Calculated properties

## Pb3In2O5F2 (I4/mmm, No. 139)
SevenNet-l3i5 (machine-learned potential) results
remark: without LO-TO splitting
highest Γ-point phonon frequency: 601 cm^-1

## ordered AlTe0.5Se0.5 (R3m, No. 160)
PBE+D3(BJ) results
remark: without LO-TO splitting
highest Γ-point phonon frequency: 446 cm^-1

## cubic perovskite sodium tantalate, biaxially strained by +2% in the (001) plane
DFT-LDA results
remark: without LO-TO splitting
highest Γ-point phonon frequency: 613 cm^-1

## Hf2TiNbSi4 (Pmmm)
MACE-MPA-0 (machine-learned potential) results
remark: without LO-TO splitting
highest Γ-point phonon frequency: 388 cm^-1

## AgAl3 (Pm-3m, No. 221)
GGA-PBEsol results
remark: without LO-TO splitting
highest Γ-point phonon frequency: 287 cm^-1

## GeSi5C5Sn (P3m1)
SevenNet-l3i5 (machine-learned potential) results
remark: without LO-TO splitting
highest Γ-point phonon frequency: 843 cm^-1

## ordered In0.5Ga0.5S0.5Se0.5 (P-6m2, No. 187), external pressure of 6 GPa
PBE+D3(BJ) results
remark: without LO-TO splitting
highest Γ-point phonon frequency: 360 cm^-1

## ordered Ga0.5Al0.5N (P-6m2, No. 187)
r²SCAN results
remark: without LO-TO splitting
highest Γ-point phonon frequency: 685 cm^-1

## half-Heusler niobium iron antimonide, shear strain of +6.75% between the [001] and [110] directions
PET-OMat-S (machine-learned potential) results
remark: without LO-TO splitting
highest Γ-point phonon frequency: 285 cm^-1

## rhombohedral molybdenum disulfide
PBE+D3(BJ) results
remark: without LO-TO splitting
highest Γ-point phonon frequency: 463 cm^-1
measured: MoS2 (P63/mmc): highest zone-centre phonon = 470 cm⁻¹ (300 K, infrared reflectivity)

## GeAsSe, sheet
PET-MAD-S 1.6+D3(BJ) (machine-learned potential) results
remark: without LO-TO splitting
highest Γ-point phonon frequency: 314 cm^-1

## SrZnH2F2 (Cmmm, No. 65)
GGA-PBEsol results
remark: without LO-TO splitting
highest Γ-point phonon frequency: 1274 cm^-1

## Ba2ZrSnO6 (P4/mmm, No. 123)
rigid-ion Morse (force field) results
remark: without LO-TO splitting
highest Γ-point phonon frequency: 847 cm^-1

## Cu2Al3 (P-3m1, No. 164), biaxially strained by +1.6% in the (0001) plane
GGA-PBE results
remark: without LO-TO splitting
highest Γ-point phonon frequency: 342 cm^-1

## CoV2 (Fm-3m, No. 225)
DFT-LDA results
remark: without LO-TO splitting
highest Γ-point phonon frequency: 250 cm^-1

## ZrS3 (P21/m), -2% biaxial strain in the (001) plane
rVV10 results
remark: without LO-TO splitting
highest Γ-point phonon frequency: 496 cm^-1
measured: unstrained ZrS3 (P21/m): highest zone-centre phonon = 530 cm⁻¹ (Raman)

## ScAlO3 (P63/mmc)
DFT-LDA results
remark: without LO-TO splitting
highest Γ-point phonon frequency: 802 cm^-1

## Cd5HgS3Se3 (P3m1, No. 156)
r²SCAN results
remark: without LO-TO splitting
highest Γ-point phonon frequency: 288 cm^-1

## MnFePt2 (Pmmm, No. 47)
MACE-MPA-0 (machine-learned potential) results
remark: not the ground state; without LO-TO splitting
highest Γ-point phonon frequency: 229 cm^-1

## Ba2PCl (R-3m, No. 166), uniaxial ε_[1-100] = +4.5%, ε⊥ = 0
GGA-PBE results
remark: without LO-TO splitting
highest Γ-point phonon frequency: 212 cm^-1

## In3PAsSb (P3m1, No. 156)
DFT-LDA results
remark: without LO-TO splitting
highest Γ-point phonon frequency: 298 cm^-1

## LiBiCl6 (R-3), -1% uniaxial strain along [0001]
GGA-PBEsol results
remark: without LO-TO splitting
highest Γ-point phonon frequency: 270 cm^-1

## Ca2AuAs (Fm-3m)
GGA-PBE results
remark: without LO-TO splitting
highest Γ-point phonon frequency: 190 cm^-1

## zincblende gallium bismuthide, external pressure of 4 GPa
DFT-LDA results
remark: without LO-TO splitting
highest Γ-point phonon frequency: 208 cm^-1